First-principles data

Calculations on AgPbTeF (P4/nmm) with WC (remark: doubtful: it includes the strain energy of another functional's geometry) yield an energy of formation of -0.9 eV/atom.
Calculations on GaAlO3 (C2/c, #15) (biaxially strained by -1.6% in the (001) plane) with PET-OMAD-S (machine-learned potential) yield an energy relative to the unstrained cell of 5.289 meV/atom and a mean in-plane stress, positive in tension of -5.511 GPa.
Calculations on Co2Ta (Fd-3m, #227) (under uniaxial strain of -4.5% in the [111] direction) with optB88-vdW yield a calculated band gap of 0.0 eV.
With DFT-HSE06, we obtain for NbTaScYO8 (P2, #3) (under uniaxial strain of +3% in the [100] direction) a calculated band gap of 5.1 eV.
With AM05, we obtain for B5P2AsSb2 (P1, #1) (ordering with P1 symmetry, 44% of pairs unlike) (remark: doubtful: it includes the strain energy of another functional's geometry) an energy of formation of 0.0 eV/atom.
With mBEEF, we obtain for NiCoRu4Ta2 (P4/mmm, #123) (under uniaxial strain of -3% in the [001] direction) (remark: doubtful) an energy relative to the unstrained cell of 6.785 meV/atom.
Calculations on ReKBr6 (R-3, #148) with DFT-PBEsol yield a density of states within about 0.2 eV of the Fermi level of 0.533 states/eV per atom, a spin polarisation near the Fermi level of 99.70 % and a largest spin moment on one atom of 1.539 μB.
With PET-OMat-S (machine-learned potential), we obtain for CuV3N (Pm-3m, #221) a lowest optical phonon at the zone centre (negative if imaginary) of 165.3 cm⁻¹.
Calculations on InTi3N (Pm-3m, #221) (biaxially strained by -2.4% in the (111) plane) with DFT-r2SCAN yield a lattice constant a of 4.170 Å, a density of 6.253 g/cm³, a mean distance to the nearest neighbour of 2.246 Å, a shortest distance from Ti to its first shell of neighbours of 2.085 Å, a longest distance from Ti to its first shell of neighbours of 2.085 Å and a strain normal to the (111) plane of 3.416 %. Experimentally, unstrained InTi3N (cubic, Pm-3m) has a density of 6.15 g/cm³ (X-ray density). Experimentally, unstrained InTi3N (perovskite, Pm-3m) has a = 4.19 Å.
Calculations on Cu2CdGeSeS3 (P1) (P1 order with 50% unlike pairs) with AK13 yield a hole mass (harmonic mean over directions) of 0.640 m_e.
With AM05, we obtain for Cu2BaO2 (I4_1/amd, #141) (under uniaxial strain of +1% in the [001] direction) a calculated smallest direct gap of 1.480 eV.
With DFT-r2SCAN, we obtain for ZrNb2WC4 (R3m) an energy of formation of -0.6 eV/atom.
Calculations on TaW2Mo5 (P42/mmc) with EAM (force field) yield a volume of 16 Å³/atom.
With DFT-HSE06, we obtain for Sn2CaSrO6 (P4/mmm, #123) a calculated smallest direct gap of 3.436 eV.
With rVV10, we obtain for C30H15IN9 (P1, #1) a lattice constant a of 7.027 Å, a lattice constant b of 7.522 Å, a lattice constant c of 13.51 Å, a density of 1.602 g/cm³, a mean distance to the nearest neighbour of 1.189 Å and a shortest distance from I to its first shell of neighbours of 2.112 Å. Experiment gives it a = 7.074, b = 7.817, c = 13.842 Å (single crystal, 293 K, single-crystal X-ray diffraction, on the paper's own axes).
Calculations on ZrTiSe4 (C2/m) with MACE-MPA-0 (machine-learned potential) yield a volume of 26 Å³/atom. Experiment gives ZrTiSe4 (P2/m) a volume of 23.13 Å³/atom (diffraction).
With MN12-SX, we obtain for Mo3NbHf2 (R-3m, #166) a density of states within about 0.2 eV of the Fermi level of 0.402 states/eV per atom.
With PET-OMat-S (machine-learned potential), we obtain for Ga3Co2Zr3 (P-62m, #189) an energy of formation of -0.5 eV/atom.
With DFT-r2SCAN, we obtain for Mn3CrW2 (R-3m, #166) (remark: doubtful) a lowest optical phonon at the zone centre (negative if imaginary) of 124.1 cm⁻¹.
Calculations on Rb2CuNiCl6 (P-3m1) with DFT-r2SCAN yield a density of 3.392 g/cm³, a mean distance to the nearest neighbour of 2.622 Å, a lattice constant a of 6.960 Å, a lattice constant c of 5.903 Å and a mean distance from the Ni site to its 6 nearest neighbours of 2.404 Å.
With SevenNet-0 (machine-learned potential), we obtain for Pb3Cd2Se5 (R-3m) an energy of formation of -0.5 eV/atom.
Calculations on Bi2CuNaO2Se2 (P-4m2, #115) with LAK yield a mean electron mass of 0.28 m_e.
Calculations on Bi2GaZr3Hf3 (P-62m, #189) (biaxially strained by +4.5% in the (11-20) plane) with DFT-r2SCAN yield a density of states within about 0.2 eV of the Fermi level of 0.280 states/eV per atom, an energy relative to the unstrained cell of 48.27 meV/atom and a mean in-plane stress, positive in tension of 7.319 GPa.
With sX-LDA, we obtain for TlRhVLi (F-43m, #216) (remark: doubtful) a hole mass (harmonic mean over directions) of 0.491 m_e.
With DFT-PBEsol, we obtain for Pt3Co (Pmmn, #59) a volume of 14 Å³/atom. As measured, Pt3Co (Pm-3m) has a volume of 14.06 Å³/atom (diffraction).
With PET-OMat-S (machine-learned potential), we obtain for K2BaPb2Te4 (C2/m) a lowest optical phonon at the zone centre (negative if imaginary) of 29.41 cm⁻¹.
With HSE12, we obtain for Fe2Sb3 (R-3c) a density of states within about 0.2 eV of the Fermi level of 0.333 states/eV per atom, a spin polarisation near the Fermi level of 0.52 % and a largest spin moment on one atom of 3.193 μB.
Calculations on NiCo3Ru2 (Pm, #6) with PET-OMat-S (machine-learned potential) yield a volume of 12 Å³/atom.
Calculations on Ru2B3 (P6_3/mmc, #194) with WC yield a density of states within about 0.2 eV of the Fermi level of 0.206 states/eV per atom.
With MACE-MPA-0 (machine-learned potential), we obtain for Ni8MnFe3 (C2/m, #12) a shear modulus (Hill average) of 97.77 GPa, a Young's modulus (Hill average) of 250.4 GPa, a Poisson's ratio (Hill average) of 0.280, a longitudinal speed of sound in a polycrystal of 6.153 km/s, a transverse speed of sound in a polycrystal of 3.399 km/s and an elastic Debye temperature of 502.2 K.
Calculations on BiSbTe3 (Cc, #9) with DFT-PBEsol yield a lattice constant a of 11.20 Å, a lattice constant b of 7.813 Å, a lattice constant c of 7.755 Å, a density of 7.370 g/cm³, a mean distance to the nearest neighbour of 2.938 Å and a β of the conventional cell of 108.6 °.
Calculations on Mg3PdAu5Zn3 (Imm2) (+1% uniaxial strain along [100]) with DFT (LDA) yield a density of states within about 0.4 eV of the Fermi level of 0.256 states/eV per atom.